formula, space group, system, theory, remark, volume [Å³/atom], expt.
K₂TaNbO₆, "R3m, rhombohedral", "(0001) biaxial strain, ε = +3%", PET-OMAD-S (machine-learned potential), -, 13, -
wurtzite SiGe, -, -, GGA-PBE, -, 22, -
2H-AgCoO2, P63/mmc, -, PBE+U, -, 11, -
orthorhombic ZnGeN₂, "Pna2₁, orthorhombic", -, GGA-PBEsol, -, 11, volume 11.40 Å³/atom (diffraction)
WMoS₂Te₂, "P3m1, trigonal", "(0001) biaxial strain, ε = -0.75%", PBE+D3(BJ), -, 20, -
BaCa₃O₄, "C2/m, monoclinic", "(010) biaxial strain, ε = -2.25%", rigid-ion Morse (force field), -, 15, -
Mn, "Fm-3m, cubic", -, GGA-PBE, doubtful, 11, Mn (I-43m): volume 12.20 Å³/atom (diffraction)
Sc₂InAlO₆, "P-6m2, hexagonal", -, SevenNet-0 (machine-learned potential), -, 12, -
HfWO5, Pmn21, -0.5% biaxial strain in the (010) plane, PET-OMat-S (machine-learned potential), -, 15, -
Pb2HfZrO6, Amm2, at 12 GPa, PET-OMAD-S+D3(BJ) (machine-learned potential), -, 13, -
EuSiSb₂, "P3m1, trigonal", -, MACE-MPA-0 (machine-learned potential), -, 34, -
In₅As₂Sb₃, "I-4m2, tetragonal", -, SevenNet-0 (machine-learned potential), -, 34, -